First-principles data

When La3YSe6 [Pnnm, No. 58] is calculated with r2SCAN+rVV10 shifted to the HSE06 gap, the refractive index at 589 nm for light polarized along a is 3.02, the refractive index at 589 nm for light polarized along b is 3.09 and the refractive index for 589 nm light polarised parallel to the c-axis is 3.04.

In experiments on Bi2Se3 (R-3m), the cohesive energy is 2.62 eV per atom (heats of formation), the density is 7.51 g/cm³ (298 K) and the formation enthalpy is -139 kJ/mol (at 298 K, by electromotive force measurements). When Bi2Se3 [R-3c, No. 167] is calculated with r2SCAN+rVV10, the ΔE_hull is 76 meV/atom, the cohesion energy is 3.00 eV/atom, the crystal density is 7.03 g/cm³ and the formation energy E_f calculated with spin–orbit coupling (SOC) is -0.251 eV/atom.

We ran r2SCAN on Ba4AgSb3O12 [Im-3m, No. 229] and found that its effective mass of electrons is 0.27 m₀.

We ran r2SCAN+rVV10 on Ba8As5H [I-4, No. 82] and found that its energy separation between the two highest valence bands is 0.00 eV.

When Tl2AgCuCl4 [I-42m, No. 121] is calculated with r2SCAN+rVV10 shifted to the HSE06 gap, the n_∞ is 2.13, the electronic contribution to the dielectric constant is 4.53, the 589 nm refractive index is 2.21, the zero-frequency electronic birefringence Δn(0) is 0.116, the birefringence Δn at 589 nm is 0.153 and the threshold energy for direct absorption of 1 per micrometer is 2.79 eV.

When AgZnGaF6 [P-31c, No. 163] is calculated with r2SCAN, the B/G is 3.38, the longitudinal elastic wave velocity (v_l) is 4.06 km s⁻¹, the transverse sound velocity is 1.87 km s⁻¹, the mean sound speed is 2.11 km s⁻¹, the Debye temperature is 263 K and the κ_L,min is 0.76 W/m·K.

We ran r2SCAN on Ag3TiS4 [I-42m, No. 121] and found that its nearest-neighbour Ti–S distance is 2.27 Å and its nearest-neighbour Ag–S distance is 2.52 Å.

We ran r2SCAN on LaAu6Ga4 [P-6m2] and found that its absorptive part of the interband relative permittivity at 0.5 eV is 88, its absorptive part of the interband relative permittivity at 0.75 eV is 66, its absorptive part of the interband relative permittivity at 1 eV is 46, its absorptive part of the interband relative permittivity at 1.25 eV is 38, its absorptive part of the interband relative permittivity at 1.5 eV is 30 and its absorptive part of the interband relative permittivity at 2 eV is 18.

We ran r2SCAN on TaNbC [C2/m] and found that its bulk modulus B_0 is 253 GPa.

We ran r2SCAN on CoIrAl2 [P4/mmm, No. 123] and found that its bulk modulus B_0 is 217 GPa.

When VNiIr [Cm, No. 8] is calculated with r2SCAN, the C11 is 418 GPa, the C12 is 242 GPa, the C13 is 168 GPa, the C22 is 360 GPa, the C23 is 218 GPa and the C33 is 427 GPa.

We ran r2SCAN on FePd5Au2 [I4/mmm] and found that its average volume per atom is 15 Å^3/atom.